Computed values

Q: What does r2SCAN+rVV10 give for (NH4)2MnCl6 (space group I4/m)?
A: The energy of formation is -0.89 eV/atom.

Q: What does DFT-HSE06 give for CsLuBiF7 (space group Cmcm, #63)?
A: The energy of formation is -3.28 eV/atom.

Q: What does DFT-r2SCAN give for BaCaSi2O6 (space group P4/mmm, #123)?
A: The energy of formation is -2.89 eV/atom.

Q: What does DFT-PBE give for Cs2SiP2 (space group Ibam, #72)?
A: The energy of formation is -0.51 eV/atom.

Task: estimate the DFT-r2SCAN result for NaBaAs (space group P4/nmm, #129).
Answer: energy of formation -1.05 eV/atom

Q: What does r2SCAN+rVV10 give for Hg3SeS2 (space group C2, #5)?
A: The energy of formation is -0.24 eV/atom.

Q: What does r2SCAN+rVV10 give for MoCoB (space group Pnma)?
A: The energy of formation is -0.39 eV/atom.

Task: estimate the r2SCAN+rVV10 result for Ni(NH3)2I2 (space group Imm2).
Answer: energy of formation -0.44 eV/atom
In the lab, Ni(NH3)2I2 (phase not stated) shows a formation enthalpy of -350 kJ/mol (single crystal).

Q: What does r2SCAN+U give for La2MnAlO6 (space group C2/m, #12)?
A: The energy of formation is -3.33 eV/atom.

Task: estimate the DFT-PBE result for KFeF4 (space group Pm, #6).
Answer: energy of formation -2.41 eV/atom

Task: estimate the r2SCAN+rVV10 result for TlF (space group Pbcm, #57).
Answer: energy of formation -1.90 eV/atom
In experiments on it, the formation enthalpy is -324.7 kJ/mol (298 K).

Q: What does DFT-r2SCAN give for Li2PtH2 (space group I4/mmm, #139)?
A: The energy of formation is -0.55 eV/atom.

Q: What does DFT-r2SCAN give for CoRu2Ga2Al (space group P4/mmm, #123)?
A: The energy of formation is -0.41 eV/atom.

Task: estimate the DFT-r2SCAN result for NaLiO (space group P-43m, #215).
Answer: energy of formation -1.57 eV/atom

Task: estimate the optB86b-vdW result for CuSnF8 (space group C2/m, #12).
Answer: energy of formation -1.75 eV/atom

Task: estimate the HSEsol result for Li2Mg3Te4 (space group P-3m1, #164).
Answer: energy of formation -1.04 eV/atom

Q: What does DFT-r2SCAN give for La3Fe2Mo2O12 (space group P1, #1)?
A: The energy of formation is -2.67 eV/atom.

Q: What does DFT-r2SCAN give for BaCe2YbO6 (space group R3, #146)?
A: The energy of formation is -3.48 eV/atom.

Q: What does HSEsol give for orthorhombic PbBr2?
A: The energy of formation is -0.98 eV/atom.
In the lab, it shows a formation enthalpy of -278.7 kJ/mol (standard enthalpy quoted from a thermochemical table).

Task: estimate the DFT-r2SCAN result for Nb2GaC MAX phase (space group P63/mmc).
Answer: energy of formation -0.60 eV/atom

Task: estimate the r2SCAN+D3 result for BaZn2BiAs (space group Pnma, #62).
Answer: energy of formation -0.66 eV/atom

Q: What does DFT-r2SCAN give for NaTaSe2 (space group P-6m2)?
A: The energy of formation is -1.08 eV/atom.

Task: estimate the r2SCAN+U result for K2Ni2(TeO3)3 (space group R3m).
Answer: energy of formation -1.37 eV/atom

Q: What does r2SCAN+D4 give for TaTe2 (space group P-3m1, #164)?
A: The energy of formation is -0.41 eV/atom.